First-principles data

According to HSE12s, 1T-vanadium(IV) telluride (space group P3̄m1, #164) has a net moment of 0.55 μB/atom. At the PBEsol+SOC level, FeCo₄Mn (space group P6/mmm, #191) (remark: doubtful) shows a net moment of 0.65 μB/atom. According to DFT (r2SCAN), PdMnO₂ (space group R3̄m, #166) (at the lattice parameters of PdCoO₂) has a net moment of 0.77 μB/atom. At the SCAN level, XA-type Fe₂CoSi (+1.5% biaxial strain parallel to (001)) shows a net moment of 1.26 μB/atom. When unstrained Fe2CoSi (inverse Heusler Xa (Hg2CuTi type), F-43m) is measured, the saturation moment per atom is 1.248 μB. At the DFT (PBEsol) level, VO₃ (space group R3̄m, #166) shows a net moment of 0.07 μB/atom. According to WC, TaV₂MoSe₆ (space group R3, #146) (under an applied pressure of 5 GPa) (remark: doubtful) has a net moment of 0.26 μB/atom. According to AM05, MnInAl (space group P4₂/mmc, #131) (remark: not the ground state) has a net moment of 0.51 μB/atom. At the BLYP level, Cr₂SiMoC₄ (space group P3m1, #156) (at the lattice parameters of Ti₂SiMoC₄) shows a net moment of 0.52 μB/atom. According to DFT (PBEsol), calcium ferrate(VI) (space group I4̄, #82) (at the lattice parameters of CaRuO₄) has a net moment of 0.00 μB/atom. According to r2SCAN+rVV10, Co₂Ni₂GaHg₃ (space group Fmmm, #69) has a net moment of 0.36 μB/atom. According to DFT-LDA, Ba₂CrO₄ (space group I4/mmm, #139) has a net moment of 0.28 μB/atom. According to DFT (r2SCAN), Ni₂Cl₅F₃ (space group Cm, #8) (remark: not the ground state; doubtful) has a net moment of 0.20 μB/atom.